In experiments on MoWS2Se2 (alloy, P63/mmc), the optical gap is 1.74 eV (nanostructure, UV-Vis absorbance).
Task: estimate the GLLB-SC result for MoWS2Se2 [P3m1] (under biaxial strain of -1% in the (0001) plane).
Answer: theoretical energy band gap 1.17 eV

Task: estimate the PET-OMat-S (machine-learned potential) result for Al4Cu3Ni [P4/mmm].
Answer: arithmetic mean of the Voigt and Reuss shear moduli 31.76 GPa, Young's modulus E in the Hill approximation 87.94 GPa, elastic stiffness constant C11 146.9 GPa, elastic stiffness constant C12 122.6 GPa, elastic stiffness constant C13 122.8 GPa and elastic stiffness constant C33 125.7 GPa